DFT results

formula & symmetry & system & lab value & functional & remark & result \\
\hline
ZnCd7S5Se3 & P3m1 & neutral vacancy on the cadmium sublattice (site 3 of 7), 48-atom cell & - & PBEsol & doubtful: the moment doesn't fit the electron count, so bands are partly filled on this k-mesh & computed max. energy gap near EF 0.591 eV; computed energy separation between the highest filled and lowest empty states 0.000 eV \\
wolframite-type indium orthovanadate & - & phosphorus substituting for oxygen (2-fold site), 6.25% P & - & HSE06 & doubtful & computed max. energy gap near EF 1.809 eV \\
AgNCO & R-3 & cobalt substituting for silver, 16.7% Co & - & DD-RSH-CAM & - & computed max. energy gap near EF 3.320 eV; computed energy separation between the highest filled and lowest empty states 3.320 eV; net μ_spin per cell 2 μB; largest single-site spin moment (m_max) 2.230 μB \\
Mg3CdZn2S6 & Cm & neutral Cd-on-Zn antisite (site 2 of 2), 36-atom cell & - & r2SCAN+D3(BJ)-ATM & - & computed max. energy gap near EF 2.781 eV; computed energy separation between the highest filled and lowest empty states 2.781 eV \\
Zn3Be3SeTe5 & P3m1 & magnesium substituting for beryllium (site 1 of 3), 1 in 9 & - & HSE06 & - & computed max. energy gap near EF 1.968 eV; computed energy separation between the highest filled and lowest empty states 1.968 eV \\
Zn4CdMgS6 & R3 & - & - & DD-r2SCANH & - & computed max. energy gap near EF 3.960 eV; computed energy separation between the highest filled and lowest empty states 3.960 eV \\
Gd2Si2O7 & C2/m & In substituting for Si, 1 in 6 & - & HSE06 & doubtful: the result may owe much to the strain of another method's geometry & computed max. energy gap near EF 5.160 eV; computed energy separation between the highest filled and lowest empty states 0.614 eV \\
HgZn7S8 & Cm & - & - & HSE06 & - & computed max. energy gap near EF 2.601 eV; computed energy separation between the highest filled and lowest empty states 2.601 eV \\
MgTa2O6 (magnesium ditantalate) & P42/mnm & cadmium substituting for tantalum, 1 in 8 & undoped MgTa2O6 (P42/mnm): band gap 4.28 eV (absorption edge in optical transmission) & PBEsol & doubtful: the moment doesn't fit the electron count, so bands are partly filled on this k-mesh & computed max. energy gap near EF 2.971 eV; computed energy separation between the highest filled and lowest empty states 0.000 eV \\
hexagonal digallium trisulfide & - & sodium substituting for gallium (site 2 of 2), 1 in 12 & undoped Ga2S3 (Cc): band gap 3.2 eV & B3LYP & - & computed max. energy gap near EF 2.795 eV; computed energy separation between the highest filled and lowest empty states 2.795 eV \\
HfSiC2 & Pmc21 & neutral silicon antisite on the hafnium site, 32-atom cell & - & r2SCAN & - & computed max. energy gap near EF 0.845 eV; computed energy separation between the highest filled and lowest empty states 0.845 eV \\
YPSe4 & P-1 & sulfur substituting for selenium (site 1 of 4), 1 in 16 & - & LDA & - & computed max. energy gap near EF 1.030 eV; computed energy separation between the highest filled and lowest empty states 1.030 eV \\
SnGe9Si2 & Cm & bismuth substituting for germanium (site 4 of 9), 1 in 27 & - & HSE06 & - & computed max. energy gap near EF 0.335 eV; computed energy separation between the highest filled and lowest empty states 0.000 eV \\
hexagonal GaInO3 & P63/mmc & aluminum substituting for gallium, 7.14% Al & undoped GaInO3 (β-Ga2O3 type, C2/m): band gap 3.3 eV (approximate) & r2SCAN+D3(BJ)-ATM & - & computed max. energy gap near EF 2.309 eV; computed energy separation between the highest filled and lowest empty states 2.309 eV \\
Cs5HF4 & I4/m & neutral cesium self-interstitial, 30-atom cell & - & DD-RSH-CAM & - & computed max. energy gap near EF 4.271 eV; net μ_spin per cell 1 μB; largest single-site spin moment (m_max) 0.039 μB \\
SnGeSi10 & P3m1 & - & - & HISS & - & computed max. energy gap near EF 0.644 eV; computed energy separation between the highest filled and lowest empty states 0.644 eV \\
Mg2RbCsSb2 & P4mm & neutral vacancy on the magnesium sublattice, 24-atom cell & - & DD-RSH-CAM & - & computed max. energy gap near EF 0.706 eV; largest single-site spin moment (m_max) 0.321 μB \\
Pb2BaI6 & R-3m & neutral vacancy on the barium sublattice, 36-atom cell & - & HSEsol & - & computed max. energy gap near EF 2.437 eV; computed energy separation between the highest filled and lowest empty states 0.000 eV; net μ_spin per cell 2 μB; largest single-site spin moment (m_max) 0.272 μB \\
alpha-PbO2-type manganous fluoride & - & aluminum substituting for manganese, 1 in 8 & undoped MnF2 (rutile, P42/mnm): band gap 9.0 eV & DD-RSH-CAM & doubtful: the moment doesn't fit the electron count, so bands are partly filled on this k-mesh & computed max. energy gap near EF 6.684 eV; computed energy separation between the highest filled and lowest empty states 0.000 eV; net μ_spin per cell 5.25 μB; largest single-site spin moment (m_max) 4.771 μB \\
TiS3 & P21/m & Lu substituting for Ti, 1 in 8 & undoped TiS3 (P21/m): band gap 1.3 eV & r2SCAN+D3(BJ) & - & computed max. energy gap near EF 0.605 eV; computed energy separation between the highest filled and lowest empty states 0.000 eV \\
Ta2NaKO6 & Fm-3m & - & - & HSE06 & - & computed max. energy gap near EF 3.588 eV; computed energy separation between the highest filled and lowest empty states 3.588 eV \\
GaAgSe2O8 & C2/m & sulfur substituting for selenium, 1 in 8 & - & HSE06 & - & computed max. energy gap near EF 3.334 eV; computed energy separation between the highest filled and lowest empty states 3.334 eV \\
Ag3BrI2 & Cm & neutral O interstitial, 30-atom cell & - & DD-r2SCANH & - & computed max. energy gap near EF 3.232 eV; computed energy separation between the highest filled and lowest empty states 3.232 eV \\
Cr2VScO6 & R3 & - & - & r2SCAN & doubtful & computed max. energy gap near EF 0.654 eV; computed energy separation between the highest filled and lowest empty states 0.654 eV \\